In the lab, unstrained HgS (P3221) shows a volume of 23.55 Å³/atom (diffraction). Calculations on cinnabar (HgS) [P3221] (+0.8% biaxial strain in the (11-20) plane) with r²SCAN+D4+SOC yield a V/N of 25 Å³/atom.
With LDA, we obtain for AlAs4GaIn4P2 [P1] a V/N of 25 Å³/atom.
Measurements on GaS (P63/mmc) find a volume of 21.57 Å³/atom (diffraction). Calculations on GaS [R-3m] with LDA yield a V/N of 21 Å³/atom.
Experiment gives IrPb (P63/mmc) a volume of 19.21 Å³/atom (diffraction). Calculations on IrPb [P63/mmc] with rev-vdW-DF2 yield a V/N of 22 Å³/atom.
Calculations on PtS2Se2Zr [P3m1] with r²SCAN+D3(BJ) yield a V/N of 22 Å³/atom.
With vdW-DF2, we obtain for Ag2CuTaTe4 [P-42m] (at 3 GPa) a V/N of 31 Å³/atom.
With PET-OMat-S (machine-learned potential), we obtain for GaInLu4N6 [P2/m] a V/N of 13 Å³/atom.
Calculations on S2Se5TeZr4 [P3m1] with r²SCAN+D3(BJ) yield a V/N of 25 Å³/atom.
Experiment gives CCaN2 (R-3m) a volume of 14.54 Å³/atom (diffraction). Calculations on CCaN2 [R-3m] with LDA yield a V/N of 14 Å³/atom.
With r2SCAN, we obtain for La8O3Se [Cm] a V/N of 28 Å³/atom.
With MS0, we obtain for COZr2 [R-3m] a V/N of 13 Å³/atom.
With MACE-MPA-0 (machine-learned potential), we obtain for LuCuO2 [R-3m] (+1% biaxial strain in the (10-10) plane) a V/N of 15 Å³/atom.
Calculations on AsCPV2 [P2/m] with rVV10 yield a V/N of 13 Å³/atom.
With HSE06, we obtain for MgNZr3 [Pmmm] a V/N of 19 Å³/atom.
Calculations on Hg2PbTe4Zn [P3m1] with HSE06 yield a V/N of 36 Å³/atom.
With r2SCAN, we obtain for Al5InP3Sb3 [P3m1] a V/N of 26 Å³/atom.
Calculations on Mo2IrSi3 [P4/mmm] (+2% biaxial strain in the (110) plane) with PET-OMat-S (machine-learned potential) yield a V/N of 14 Å³/atom.
Calculations on Al3GaP3Sb [P3m1] with GFN1-xTB (tight binding) yield a V/N of 22 Å³/atom.
With HSE06+D3(BJ), we obtain for HfS3Se5Sn3 [P3m1] a V/N of 23 Å³/atom.
Measurements on AuZn (Pm-3m) find a volume of 15.58 Å³/atom (diffraction). With LDA, we obtain for AuZn [I4_1/amd] a V/N of 15 Å³/atom.
Experiment gives unstrained NbTe2 (C2/m) a volume of 26.20 Å³/atom (diffraction). With BEEF-vdW, we obtain for 1T-NbTe2 (uniaxial strain ∥ [1-100]: -1.5%) a V/N of 28 Å³/atom.
With r2SCAN, we obtain for ordered Mg0.25Cd0.75Te [Amm2] a V/N of 35 Å³/atom.
Calculations on Cs2SnHgBr6 [R-3] with PBEsol yield a V/N of 36 Å³/atom.
With HSE06, we obtain for SrRu2As2 [I4/mmm] a V/N of 19 Å³/atom.
Measurements on unstrained YVO4 (I41/amd) find a volume of 13.28 Å³/atom (diffraction). Calculations on scheelite-type YVO4 [I41/a] (-2% biaxial strain in the (100) plane) with rev-vdW-DF2 yield a V/N of 12 Å³/atom.
With r2SCAN, we obtain for Ge2W [I4/mmm] a V/N of 15 Å³/atom.
With PBEsol, we obtain for Cu3IrY4 [Im-3m] a V/N of 20 Å³/atom.
Calculations on B4P3Sb [P3m1] with PET-OMat-S (machine-learned potential) yield a V/N of 13 Å³/atom.
With HSE06, we obtain for Lu3N2 [R-3m] a V/N of 17 Å³/atom.
Calculations on CGe3Si2 [Imm2] (at a pressure of 10 GPa) with LDA yield a V/N of 16 Å³/atom.
Calculations on Ga2AlN3 [I-4m2] (-1.5% biaxial strain in the (110) plane) with PBEsol+D3(BJ) yield a V/N of 11 Å³/atom.
With HSE06, we obtain for GeTa2W3 [R-3m] a V/N of 17 Å³/atom.